With MACE-MPA-0 (machine-learned potential), we obtain for hexagonal GaAs in P63/mmc, #194 a polycrystalline shear modulus in the Voigt-Reuss-Hill approximation of 24.06 GPa, an aggregate Young's modulus Y (VRH) of 64.84 GPa, a C11 of 94.45 GPa, a C12 of 59.80 GPa, a C13 of 50.47 GPa and a C33 of 129.7 GPa. When GaAs (F-43m) is measured, the shear modulus is 46.6 GPa and the Young's modulus is 116 GPa.